DFT results

B3 beryllium telluride, applied [110]–[001] shear of +2.25% by GLLB-SC → calculated lowest direct bandgap 4.622 eV [experimental value: unstrained BeTe (F-43m): smallest direct gap 4.2 eV]
tetragonal MgZn₃O₄ in P4̄m2, tetragonal by r2SCANh → calculated lowest direct bandgap 2.591 eV [experimental value: MgZn3O4 (alloy, P63mc): band gap 3.83 eV (film, optical absorption)]
rhombohedral cesium germanium iodide by DFT (r2SCAN) → calculated lowest direct bandgap 1.068 eV [experimental value: band gap 1.6 eV]
antifluorite sodium sulfide by TPSS → calculated lowest direct bandgap 2.756 eV
rhombohedral Mg₂In₂O₅ in R3m, rhombohedral by SCAN+rVV10 → calculated lowest direct bandgap 2.159 eV
monoclinic Cu2GeS3 in Cc, +1.5% biaxial strain in the (001) plane, other dimensions held by hybrid DFT (HSE06) → calculated lowest direct bandgap 1.266 eV, strain-induced change in total energy 4.571 meV/atom, ⟨σ∥⟩ (tension positive) 2.516 GPa [experimental value: unstrained Cu2GeS3 (Cc): band gap 1.59 eV (exciton photoluminescence)]
Al2AsSb in Pmn21, at 6 GPa by DSH → calculated lowest direct bandgap 1.373 eV
orthorhombic InGa₃As₄ in Pmm2, orthorhombic, biaxial ε∥ = +1%, (010) plane by HISS → calculated lowest direct bandgap 1.294 eV, strain-induced change in total energy 2.393 meV/atom, ⟨σ∥⟩ (tension positive) 1.598 GPa [experimental value: In0.25Ga0.75As (alloy, F-43m): band gap 1.18 eV (film, strained on GaAs, optical measurement)]